Computed values

* Bi2ZnTiO6 (bismuth zinc titanate) (R3, rhombohedral): DFT-HSE06 high-frequency dielectric constant 5.39, min. optical phonon freq. (Γ point) 77 1/cm, maximum zone-center phonon frequency with LO-TO splitting 717 1/cm
* CdHgTe2 (R3m, rhombohedral), temperature: 300, bands: hse06, doping: 20: r²SCAN's bands fitted to HSE06's (with spin-orbit coupling) band gap E_g used in the calculation (HSE06 including spin–orbit interaction, overlap counted as negative) 0.25 eV
* Hf3LiN4 (I4/mmm, tetragonal): r²SCAN, for the best-conducting or the mean polarisation energy ħω_pl of the lowest plasma resonance (highest-conductivity or mean polarisation) 1.97 eV
* PtSbAs (P213, cubic): r²SCANh computed E_gap 0.5 eV
* BeAl2O4 (beryllium aluminum oxide) (R-3, rhombohedral), (10-10) surface: DFT-r2SCAN IP 6.4 eV
* Zn4SeS3 (P-43m, cubic): DFT-HSE06 computed min. direct gap 2.95 eV, computed SOC-corrected band gap 2.89 eV, mass density 4.37 g/cc, energy above the convex hull of competing phases 8 meV/atom
* ZnBe4S5 (I-4), temperature: 300: DFT-r2SCAN phonon thermal conductivity κ_ph in the direction where it is highest, from the Boltzmann equation with r2SCAN at 300 K 29.50 W/m·K, lattice contribution to the thermal conductivity at 300 K (directional average, single isotope per element, r2SCAN + BTE) 30.55 W/m·K, four-phonon contribution to the total scattering rate of heat-carrying phonons at 300 K (BTE, r2SCAN) 3.9 %, MFP below which phonons contribute 50% of κ_lat at 300 K (r²SCAN, BTE) 349.6 nm, lattice contribution to the thermal conductivity along a at 300 K (Boltzmann transport, r2SCAN functional) 29.37 W/m·K, κ_L along b at 300 K (r2SCAN, phonon BTE) 29.37 W/m·K
* CaZn2As2 (P-3m1): DFT-r2SCAN volume per atom 21 A^3/atom [lab value: volume = 21.03 Å³/atom (diffraction)]
* SnFe9 (111) (P4/m, tetragonal): DFT-r2SCAN surface energy 2.0 J m⁻²
* La2Se3O10 (C2/c, monoclinic), temperature: 300: DFT-HSE06 highest principal lattice thermal conductivity at 300 K from the Peierls–Boltzmann equation with the HSE06 hybrid functional 0.90 W/m·K, average lattice thermal conductivity without isotope scattering at 300 K from the Boltzmann transport equation using HSE06 0.78 W/m·K, τ_4ph⁻¹/τ_tot⁻¹ for heat-carrying phonons at T = 300 K (HSE06, Boltzmann equation) 23.6 %, phonon MFP at 50% of cumulative κ_L at 300 K from the HSE06 Boltzmann transport equation 3.6 nm, HSE06 lattice thermal conductivity in the a direction at 300 K from the phonon BTE 0.73 W/m·K, bb component of the lattice thermal conductivity tensor at 300 K (BTE with HSE06 force constants) 0.90 W/m·K
* Mg2Ti3O8 (P-1), (101) surface: DFT-r2SCAN surface energy 1.1 J m⁻²
* HfTiO4 (P212121): DFT-r2SCAN static k value 54 [lab value: HfTiO4 (alloy, Pbcn): static permittivity = 33 (293 K, dielectric measurement at 1 kHz)]
* Hf2FeCo (Fm-3m), double counting: fixed, bands: r2scan, kelvin: 600, wavelength: 5000: r²SCAN+DMFT at 600 K with a fixed double counting, paramagnetic, from the conductivity under 0.5 eV DMFT plasma frequency from the optical conductivity below 0.5 eV 4.48 eV
* rhombohedral perovskite NiLaO3: r²SCAN, harmonic maximum phonon energy ħω_max (r²SCAN) 577 1/cm, r2SCAN minimum phonon frequency ω_min over cell-doubling modes (< 0 if imaginary) 74 1/cm, ratio of the frequencies just above and just below the lowest phonon gap in r2SCAN (1 for a gapless spectrum) 1, volumetric lattice heat capacity C_V/V at 298 K from r2SCAN harmonic phonons 3.03 MJ/(m³·K)
* Ga4Ge3SiSe4 (R-3m, rhombohedral): r²SCAN+D4 elastic shear modulus 23 GPa, Young's modulus 58 GPa
* WSi2 (tungsten disilicide) (P63/mmc, hexagonal): HSE06+D3 magnetic moment 0.0 μ_B/atom